Calculated properties

* Ti2VCN2 (I4/mmm): PET-OMat-S (machine-learned potential) formation energy -1.3 eV/atom
* ZrTaGe2 (P4/mmm): DFT-r2SCAN formation energy -0.4 eV/atom
* TiSiC2 (R3m): DFT-r2SCAN formation energy -0.2 eV/atom
* Ti2MoCN2 (I4/mmm): PET-MAD-S 1.6 (machine-learned potential) formation energy -1.3 eV/atom
* WAlN2 (P3m1): optB86b-vdW (remark: doubtful: it includes the strain energy of another functional's geometry) formation energy -0.8 eV/atom
* AuPd2In (P-3m1): DFT-PBEsol formation energy -0.2 eV/atom
* D022 VPt$_{3}$ (I4/mmm, no. 139): DFT (LDA) formation energy -0.5 eV/atom; vs measured: formation enthalpy -110 kJ/mol (direct synthesis calorimetry at 1473 K)
* CdHgS$_{2}$ (P3m1, no. 156): PET-OMAD-S (machine-learned potential) formation energy -0.4 eV/atom